Simulation summary

GaInS2Se (Cmc21) was studied in LDA, where its V/N equals 22.5 Å³ per atom.
Within HSE06, SnZn2S4 (P-42m) is found to have a V/N of 22.5 Å³ per atom.
Within MACE-MPA-0+D3(BJ) (machine-learned potential), sulvanite-type VCu3Se4 is found to have a V/N of 20.7 Å³ per atom.
GaInYLa (P4mm) was studied in r2SCAN, where its V/N equals 26.7 Å³ per atom.
Co2VTa3 (Fmm2) was studied in HSEsol, where its V/N equals 14.2 Å³ per atom.
Pu2SeS (P4/mmm) was studied in PBEsol, where its V/N equals 22.5 Å³ per atom.
BaO4 (C2/c) was studied in r2SCAN, where its V/N equals 14.0 Å³ per atom.
Cu4Pd (I4/m) was studied in PBEsol, where its V/N equals 12.1 Å³ per atom. Measurements on Cu4Pd (P42/m) find a volume of 12.44 Å³/atom (diffraction).
Within PBEsol, Pd4Pt (I4/m) is found to have a V/N of 14.6 Å³ per atom.
CrW3V4 (P4/mmm) was studied in PBEsol, where its V/N equals 13.6 Å³ per atom.
Ga4Ti2Sc (I4/mmm) was studied in PBEsol, where its V/N equals 16.4 Å³ per atom.
Within r2SCAN, ZnMg4STe4 (P1) is found to have a V/N of 30.2 Å³ per atom.
Sc2Mn3Al (R-3m) was studied in PBEsol, where its V/N equals 14.2 Å³ per atom.
Within r²SCAN+rVV10, PbNiTh (F-43m) is found to have a V/N of 23.9 Å³ per atom.
RbNbOI4 (P-1) was studied in r²SCAN+D3(BJ), where its V/N equals 33.4 Å³ per atom.
Within PET-MAD-S 1.6 (machine-learned potential), BiIrSe (P21/c) is found to have a V/N of 22.2 Å³ per atom.
half-Heusler SnPtMn was studied in r²SCAN+rVV10, where its V/N equals 19.6 Å³ per atom. As measured, it has a volume of 20.48 Å³/atom (diffraction).
Within PBEsol, pyrite-type PbO2 is found to have a V/N of 12.9 Å³ per atom. Experimentally, PbO2 (P42/mnm) has a volume of 13.88 Å³/atom (diffraction).
ScI3 (R-3) was studied in HSE06+D3, where its V/N equals 40.1 Å³ per atom.
Within PBEsol, Ni2SrF6 (C2/m) is found to have a V/N of 13.7 Å³ per atom.
Within PBEsol, In4NAs2Bi (Cm) is found to have a V/N of 26.7 Å³ per atom.
Within r2SCAN, MgCd4S3TeSe (Cm) is found to have a V/N of 27.4 Å³ per atom.
ScTaO4 (P21) was studied in SevenNet-0 (machine-learned potential), where its V/N equals 11.2 Å³ per atom.
Na2PtO3 (C2/m) was studied in HSE06, where its V/N equals 11.2 Å³ per atom. Experimentally, Na2PtO3 (C2/c) has a volume of 11.23 Å³/atom (diffraction).
BiScSr2O6 (P21/c) was studied in PBEsol, where its V/N equals 13.7 Å³ per atom.
Sb2ScAlO6 (R3m) was studied in SevenNet-l3i5+D3(BJ) (machine-learned potential), where its V/N equals 13.0 Å³ per atom.
BiRhSr (P21/m) was studied in r²SCAN+SOC, where its V/N equals 30.0 Å³ per atom.
Within r2SCAN, AuAgBa2As2 (P-6m2) is found to have a V/N of 27.7 Å³ per atom.
CdBeSe2 (Pna21) was studied in PBEsol, where its V/N equals 21.7 Å³ per atom.
Bi2Ca2Ba2S (Fmmm) was studied in PET-OMAD-S (machine-learned potential), where its V/N equals 35.4 Å³ per atom.
GaIn8Mg6 (R-3) was studied in PBEsol, where its V/N equals 23.5 Å³ per atom.
Zn6MnMg (Amm2) was studied in PBEsol, where its V/N equals 14.3 Å³ per atom.